Simulation summary

- ScZr3C (#221): r2SCAN meta-GGA density 5.497 g/cm³, mean distance to the nearest neighbour 2.512 Å, lattice constant a 4.640 Å, mean distance from the C site to its 6 nearest neighbours 2.320 Å
- Li4TiSnO6 (#12): WC hole mass (harmonic mean over directions) 1.428 m_e, highest zone-centre vibration of the computed cell 666.2 cm⁻¹
- Zr3RuZn2 (P4/mmm): HSEsol density of states within about 0.2 eV of the Fermi level 0.206 states/eV per atom
- C40 TiSi2 (P6222): rMS-RPBEl formation energy -0.51 eV/atom; vs experiment: TiSi2 (Fddd): formation enthalpy = -170 kJ/mol, or -0.59 eV per atom (give or take 0.029, by high-temperature calorimetry)
- TiCoAg (#107): HSE06 hybrid DFT volume 14.4 Å³/atom
- In2Al2PBi3 (#115): DFT-LDA volume 30.6 Å³/atom
- CaCdAg4S4 (C2/m): SCAN calculated band gap 0.32 eV
- ZnRh2In (#225), in the unit cell of LiRh2In: r2SCAN meta-GGA lowest optical phonon at the zone centre (negative if imaginary) 175.9 cm⁻¹
- BaPd2Sn (#166), in the unit cell of BaRh2Sn: HSE06 hybrid DFT calculated band gap 0.00 eV
- GaBrI2 (#8): DFT-LDA (remark: without LO-TO splitting) highest zone-center phonon frequency 292 cm-1
- Zr2NbC2N (#139): r2SCAN meta-GGA volume 12.2 Å³/atom
- AlScIrPt (#216): PET-MAD-S 1.6 (machine-learned potential) lowest optical phonon at the zone centre (negative if imaginary) 99.70 cm⁻¹
- Gd3CuO6 (#2): SevenNet-l3i5+D3(BJ) (machine-learned potential) formation energy -2.81 eV/atom
- Ti3RuZnCd (#139): AM05 (remark: doubtful: it includes the strain energy of another functional's geometry) energy of mixing from Ti3RuZn2 and Ti3RuCd2 in the P4/mmm structure 31.03 meV/atom
- BaB2GeO6 (#148): r2SCAN meta-GGA volume 11.7 Å³/atom
- WMo3S4Se2Te2 (#156): rVV10 lattice constant a 3.335 Å, lattice constant c 26.20 Å, density 6.665 g/cm³, mean distance to the nearest neighbour 2.557 Å